DFT results

- MgCdO2 (space group P4/mmm): PET-OMAD-S (machine-learned potential) cell volume per atom 11.6 Å^3/atom
- NaNCO (space group R3m, No. 160), -1% biaxial strain parallel to (11-20): PBEsol cell volume per atom 14.1 Å^3/atom [measured: unstrained NaNCO (R3m): volume = 13.93 Å³/atom (diffraction)]
- zinc-blende ZnS (space group F-43m, No. 216): PET-OMat-S (machine-learned potential) cell volume per atom 20.2 Å^3/atom [measured: volume = 19.84 Å³/atom (diffraction)]
- NiCoSi2 (space group P4/mmm, No. 123): r2SCAN cell volume per atom 10.6 Å^3/atom
- AlB2N3 (space group I-4m2, No. 119), +0.5% biaxial strain parallel to (100): LDA cell volume per atom 7.2 Å^3/atom
- hcp yttrium, at p = 4.5 GPa: MACE-MPA-0 (machine-learned potential) cell volume per atom 29.6 Å^3/atom [measured: Y (P63/mmc) at ambient pressure: volume = 33.79 Å³/atom (diffraction)]
- K4CdSb2 (space group R-3m): r2SCAN cell volume per atom 45.0 Å^3/atom
- AlRu2Ta (space group P4/mmm, No. 123): PBEsol cell volume per atom 14.4 Å^3/atom
- Pt2LuYSb2 (space group P-4m2, No. 115): PBEsol cell volume per atom 22.8 Å^3/atom
- rock-salt lead selenide (space group Fm-3m, No. 225), -3% [001] uniaxial strain: PBE cell volume per atom 29.2 Å^3/atom [measured: unstrained PbSe (Fm-3m): volume = 28.67 Å³/atom (298 K, diffraction)]
- RhRu5 (space group R32, No. 155): SevenNet-l3i5 (machine-learned potential) cell volume per atom 13.9 Å^3/atom
- cubic indium phosphide (space group F-43m, No. 216), -1% [111] uniaxial strain: PBEsol cell volume per atom 25.2 Å^3/atom [measured: unstrained InP (F-43m): volume = 25.27 Å³/atom (diffraction)]
- fluorite-type Ga2Au: PBEsol cell volume per atom 18.8 Å^3/atom [measured: volume = 18.57 Å³/atom (diffraction)]
- zinc-blende cadmium sulfide (space group F-43m, No. 216), +1.2% biaxial strain parallel to (001): PBEsol+D3 cell volume per atom 24.4 Å^3/atom [measured: unstrained CdS (F-43m): volume = 24.81 Å³/atom (diffraction)]
- VTiGe2 (space group P4/mmm, No. 123): r2SCAN cell volume per atom 16.4 Å^3/atom
- gold (Au) (space group Fm-3m, No. 225): r2SCAN cell volume per atom 17.5 Å^3/atom [measured: volume = 16.88 Å³/atom (293 K, diffraction)]
- D022 TiAl3 (space group I4/mmm): PBE cell volume per atom 15.9 Å^3/atom
- rock-salt indium monotelluride, at p = 4 GPa: r2SCAN cell volume per atom 28.1 Å^3/atom [measured: InTe (Fm-3m) at ambient pressure: volume = 29.22 Å³/atom (diffraction)]
- nickeline (NiAs) (space group P63/mmc), -0.75% uniaxial strain along [0001]: optB88-vdW cell volume per atom 14.8 Å^3/atom [measured: unstrained NiAs (P63/mmc): volume = 14.07 Å³/atom (diffraction)]
- ordered Mg0.5Zn0.5O (space group P4/mmm, No. 123): PET-MAD-S 1.6+D3(BJ) (machine-learned potential) cell volume per atom 9.4 Å^3/atom
- Ag4BrCl3 (space group Pm-3m): optB88-vdW cell volume per atom 22.8 Å^3/atom
- rock-salt sodium bromide (space group Fm-3m, No. 225): PBEsol cell volume per atom 26.1 Å^3/atom [measured: volume = 26.65 Å³/atom (305 K, diffraction)]
- ScLiS2 (space group R-3m, No. 166), at p = 2 GPa: PBEsol cell volume per atom 16.8 Å^3/atom
- δ-TiH2 (space group Fm-3m): PBE cell volume per atom 7.2 Å^3/atom [measured: volume = 7.42 Å³/atom (diffraction)]